Crystal  Symmetry  System  experiment  Theory  Theoretical smallest direct gap [eV]
Zn3GeSSe2Te  Pm, monoclinic  -  -  rSCAN  1.705
MgZn2Te3  P3m1, trigonal  -  -  LDA (VWN)  1.177
MgZn3O4  Pmm2, orthorhombic  +0.8% uniaxial strain parallel to [100]  MgZn3O4 (alloy, P63mc): band gap = 3.83 eV (film, optical absorption)  HSE06  2.845
Pb2HfZrO6  P4/mmm  at 5 GPa  -  HSE06@PBE  3.517
Mo2SSe2Te  P3m1, trigonal  [0001] axis strained by -2.25%, remaining dimensions unchanged  -  LDA  0.850
In2Ga3AlP6  P3m1, trigonal  -  -  r2SCAN  1.292
SnGe2N4  R3m, rhombohedral  -  -  WC  0.620
GaSc3O6  R-3, rhombohedral  at 3 gigapascals  -  PBE  4.403
GeSi7  P-43m  -1.2% biaxial strain in the (001) plane  -  HSE06  1.037
Cd2Zn6S7Se  P3m1, trigonal  +0.8% isotropic strain within the (0001) plane  -  PBEsol+D3  1.469
SiC  P3m1, trigonal  -  SiC (3C, F-43m): smallest direct gap = 6.0 eV (298 K)  HSE06@PBE  3.935
Zn2HfSnO6  R3, rhombohedral  (10-10) plane strained biaxially by +1.6%, remaining dimensions unchanged  -  HSE06@PBE  4.119